When a two-dimensional (2D) nanosheet of ordered PbS₀.₅Te₀.₃₇₅Se₀.₁₂₅ is calculated with DFT-PBEsol, the E_form is -0.3 eV per atom. We ran vdW-DF2 on MoNiP (Pnma) (remark: doubtful: it includes the strain energy of another functional's geometry) and found that its E_form is -0.2 eV per atom. We ran DFT (LDA) on a two-dimensional (2D) nanosheet of ZrNb₂Te₆ (C2/m) (1-layer) (remark: doubtful: it includes the strain energy of another functional's geometry) and found that its E_form is -0.5 eV per atom. When a two-dimensional (2D) nanosheet of ordered W₀.₅Mo₀.₅SSe (C2/m) (1-layer) is calculated with SevenNet-l3i5+D3(BJ) (machine-learned potential), the E_form is -0.7 eV per atom. We ran hybrid DFT (HSE06) on Nb₃Mo₂CrC₂N₄ (Cm) and found that its E_form is -0.4 eV per atom. When CdHg2Se2Te (Cmc21) is calculated with hybrid DFT (HSE06) (remark: doubtful: it includes the strain energy of another functional's geometry), the E_form is -0.4 eV per atom. When lautite (CuAsS) (Pnma) is calculated with hybrid DFT (HSE06) (remark: doubtful: it includes the strain energy of another functional's geometry), the E_form is -0.2 eV per atom. In the lab, it shows a formation enthalpy of -64.3 kJ/mol, or -0.222 eV per atom (at 298 K, by electromotive force measurements). We ran r²SCAN+rVV10 on In₄Hf₂SnO₁₂ (P1) (remark: doubtful: it includes the strain energy of another functional's geometry) and found that its E_form is -2.5 eV per atom. When VWAsP (Pmn2₁) is calculated with DFT-PBEsol, the E_form is -0.5 eV per atom. When PbCd₃Se₄ (I4̄2m) is calculated with hybrid DFT (HSE06), the E_form is -0.6 eV per atom. When Ag₂Ga₃Sn₃ (C222) is calculated with SevenNet-l3i5 (machine-learned potential), the E_form is 0.1 eV per atom. We ran DFT (r2SCAN) on Pd₃CuZn (Cmcm) and found that its E_form is -0.3 eV per atom.